Computed values

## Cu3FeSc4 in Pmmm
PBEsol results
calculated band gap: 0.00 eV

## C6H16Al2Cl4N2 in P-1
DSH results
calculated band gap: 9.33 eV

## AlNTi3 in Pm-3m, -3% biaxial strain in the (111) plane
r2SCAN results
calculated band gap: 0.00 eV

## Ni6Rh3TaV2 in C2/m
HSE06 results
calculated band gap: 0.00 eV

## Pb7S8Sn in Fm-3m
Hartree-Fock results
calculated band gap: 4.76 eV

## Ba2BiTaO6 in C2/m, +3% biaxial strain in the (010) plane
WC results
calculated band gap: 2.40 eV
observed: Ba2BiTaO6 (R-3): band gap = 3.2 eV (film, 40 nm, optical absorption)

## In6N5As in P31m, -2.4% uniaxial strain along [11-20], other dimensions held
PBEsol results
calculated band gap: 0.00 eV

## SeTe2 in P63mc, started as P63mc
r2SCAN+D3(BJ) results
calculated band gap: 0.60 eV

## AsS2 in C2/m, -1% uniaxial strain along [010]
vdW-DF-C09 results
calculated band gap: 0.82 eV

## Mn2SeTe in P3m1, on the lattice of Cd2SeTe
HSE06 results
calculated band gap: 1.16 eV
observed: Mn2SeTe (alloy, P63mc): band gap = 2.7 eV (film, UV-visible optical transmission)

## Hf2RuPt3Si4 in P-4m2, at 15 GPa
M06-SX results
calculated band gap: 0.00 eV

## ordered In0.5Al0.5P0.25As0.75 in Cmm2
HSE03 results
calculated band gap: 1.54 eV

## BaLuO8P2 in P-3m1
GAM results
calculated band gap: 0.00 eV

## B4W in Immm, +1.12% shear strain between [100] and [010]
HISS+SOC results
calculated band gap: 0.00 eV

## Mo3Te8V in Pmm2
LDA results
calculated band gap: 0.00 eV

## CdZn5Se4Te2 in P31m, on the lattice of MgZn5Se4Te2
HSE06 results
calculated band gap: 1.93 eV

## CsFeI2Br in C2/m, spins parallel
mTASK results
calculated band gap: 0.59 eV

## BaPb2Te3 in P-3m1, +1% biaxial strain in the (0001) plane, other dimensions held
rMS-RPBEl results
calculated band gap: 1.39 eV

## C4H6N2Te2Pb in Pmmn, at 1 GPa
r2SCAN+D3(BJ) results
calculated band gap: 1.63 eV

## In5AlAs4Sb2 in P3m1
r2SCAN results
calculated band gap: 0.00 eV

## INaO6Pt in P312
HSE06 results
calculated band gap: 3.33 eV

## S3Se3Sn2Ti in R3, +2% uniaxial strain along [11-20]
HSE06+D3 results
calculated band gap: 0.70 eV

## C6H6Se6 in P21/c, on the lattice of C6H6S6
HSE06+D3(BJ) results
calculated band gap: 2.53 eV

## HgZn3Se2Te2 in Pmm2
TASK results
calculated band gap: 1.47 eV

## MnPPt in P4/nmm
PBEsol results
calculated band gap: 0.00 eV

## Ga2O7Si2 in C2/m
HSE06 results
calculated band gap: 5.69 eV

## TaW3Mo4Ru4Pt4 in Immm, -3% biaxial strain in the (001) plane
HSE06 results
calculated band gap: 0.00 eV

## BFe in P-6m2, +1.5% uniaxial strain along [1-100], other dimensions held
HSE06 results
calculated band gap: 0.00 eV
observed: unstrained BFe (Pnma): band gap = 0 eV (a metal, no gap)

## CdMnSe2 in Cm
mBJ results
calculated band gap: 2.13 eV

## Sc4AgMg2In in R-3m
r2SCAN results
calculated band gap: 0.00 eV

## zinc blende GaN, +1.6% uniaxial strain along [110], other dimensions held
r2SCAN results
calculated band gap: 1.97 eV
observed: unstrained GaN (F-43m): band gap = 3.28 eV

## BiSbSe2Te2 in Cm
WC results
calculated band gap: 0.28 eV